DFT results

compound, space group, system, expt., functional, remark, result
ordered In0.25Ga0.5Al0.25P, "P-4m2, #115", -, -, PBEsol, -, a 3.923 Å; unit-cell edge length c 11.14 Å; calculated density 3.924 g/cm^3; mean NN distance 2.387 Å; minimum distance from Ga to its nearest neighbors 2.365 Å; longest center-to-vertex distance in the Ga coordination polyhedron 2.376 Å
As1 Bi1 Ni2 Zn2, "P4mm, #99", -, -, PBEsol, -, theoretical bandgap energy 0.00 eV
Li1 S6 Ti3, "P-3m1, #164", +2% biaxial strain in the (0001) plane, -, GFN1-xTB (tight binding), doubtful: it relaxed to a cell whose proportions differ from the given one's by over 8%, atomic volume 16.5 Å³ per atom
Hf1 Mg1 O7 Si2, "C2, #5", -1.2% biaxial strain in the (010) plane, -, HSE06@PBE, -, theoretical lowest direct bandgap 6.577 eV
Br4 Cu1 K1 Rb1, "I-4m2, #119", -, -, r2SCAN, -, heat of formation -1.30 eV/atom
Na2SiO3, Cmc21, -, -, GW (G0W0 from PBE), -, theoretical lowest direct bandgap 7.239 eV
Sr2HfZrO6, I4/m, -, -, PBE, -, atomic volume 14.1 Å³ per atom
B2 N1 P1, "P-4m2, #115", -1.6% biaxial strain in the (001) plane, -, GW (G0W0 from PBE), -, theoretical lowest direct bandgap 1.235 eV
Fe1 Pd1, "Pm-3m, #221", -, -, AM05, not the ground state; without LO-TO splitting, top zone-centre optical mode 186 cm^-1
Si3 Ta1 V4, "I4/mcm, #140", -, -, r2SCAN, -, heat of formation -0.52 eV/atom
SiGe, P63/mmc, -, -, GFN1-xTB (tight binding), -, electronic density of states near the Fermi level (within about 0.2 eV) 0.495 states/eV per atom; mean Fermi velocity ⟨vF⟩ 6.307 10⁵ m/s; E − E(Cm) 385.5 meV atom⁻¹
Ni1 Pd1, "P-6m2, #187", -0.75% biaxial strain in the (10-10) plane, -, LDA, -, electronic density of states near the Fermi level (within about 0.2 eV) 2.028 states/eV per atom; mean Fermi velocity ⟨vF⟩ 1.930 10⁵ m/s; spin polarization near the Fermi level -80.97 %; maximum site-projected spin moment 0.818 Bohr magnetons
Mg2CdCaSe4, Cm, on the lattice of Mg2CdCaS4, -, r2SCAN, -, mean NN distance 2.581 Å; avg. NN distance at the Se site (4 neighbors) 2.690 Å
rhombohedral Bi, R-3m, -, volume 35.38 Å³/atom (diffraction), PET-OMat-S (machine-learned potential), -, atomic volume 36.7 Å³ per atom
Se5 Ta2, "Cmmm, #65", at 1.5 GPa, -, PBE, -, atomic volume 28.0 Å³ per atom
Co3 Ni1 Si8, "Cmmm, #65", -, -, LDA (VWN), -, electronic density of states near the Fermi level (within about 0.4 eV) 0.285 states/eV per atom
S1 Se1 Sn1, "C2/m, #12", +1% uniaxial strain along [010], -, PBEsol0, -, theoretical lowest direct bandgap 2.152 eV
Cd2Zn3Se2Te3, Cm, -, -, PBE, -, orientationally averaged effective hole mass (harmonic average) 0.159 m₀
Sb2 Sn1 Te4, -, "ultrathin sheet, +6% uniaxial strain in its plane, at right angles to a shortest lattice vector, other dimensions held", -, LDA, -, conduction band minimum below the vacuum level 5.04 eV
Cr1 Li1 S2, "P-3m1, #164", -, -, r2SCAN, not the ground state, magnetic moment 0.75 μB/atom
As2 Nb5 P4 Ta1, "Imm2, #44", "+1% biaxial strain in the (001) plane, other dimensions held", -, SevenNet-l3i5 (machine-learned potential), -, strain energy 4.877 meV atom⁻¹; avg. in-plane stress (+ = tension) 4.562 GPa
O2 Ti1, "P3221, #154", +1.6% biaxial strain in the (0001) plane, unstrained O2 Ti1 (P42/mnm): volume 10.41 Å³/atom (diffraction), LAK, -, atomic volume 20.3 Å³ per atom
HgZn4S5, R3m, "+1% uniaxial strain along [1-100], other dimensions held", -, MACE-MPA-0 (machine-learned potential), -, strain energy 0.696 meV atom⁻¹; uniaxial stress (tension positive) 1.030 GPa
InTe, Fm-3m, at 2 GPa, "InTe (Fm-3m) at ambient pressure: a = 6.177 Å (298 K); InTe (tetragonal, I4/mcm) at ambient pressure: density 6.29 g/cm³", r2SCAN, -, a 6.149 Å; calculated density 6.925 g/cm^3; mean NN distance 3.075 Å; minimum distance from Te to its nearest neighbors 3.075 Å; longest center-to-vertex distance in the Te coordination polyhedron 3.075 Å; volumetric strain -3.926 %
O4 Ru1, "C2/c, #15", at 2 GPa, -, rev-vdW-DF2, -, conduction-band effective mass 2.58 m₀
wurtzite BeSe, "P63mc, #186", -, BeSe (F-43m): band gap 4.0 eV, GW (G0W0 from PBE), -, theoretical bandgap energy 4.39 eV
Li1 Nb1 O3, "C2/m, #12", -2.25% biaxial strain in the (010) plane, -, CHGNet 0.3.0+D3(BJ) (machine-learned potential), -, strain energy 2.723 meV atom⁻¹; avg. in-plane stress (+ = tension) -1.552 GPa
Cr2 La1 O6 Y1, "P4/mmm, #123", on the lattice of LaYTi2O6, -, LDA, -, theoretical bandgap energy 0.00 eV
BiSbSeTe2, -, sheet, -, PBE, without LO-TO splitting, top zone-centre optical mode 170 cm^-1
C1 O8 Si2 Sn1, "Imm2, #44", -, -, mBJ, -, conduction-band effective mass 0.40 m₀
Sr2TiFeO6, Fm-3m, -1.5% uniaxial strain along [110], -, PBEsol, doubtful, magnetic moment 0.20 μB/atom
Fe3 N1 Ni1, "Pm-3m, #221", at 4.5 GPa, Fe3 N1 Ni1 (Pm-3m) at ambient pressure: saturation moment per atom 1.44 μB, SCAN, -, magnetic moment 1.70 μB/atom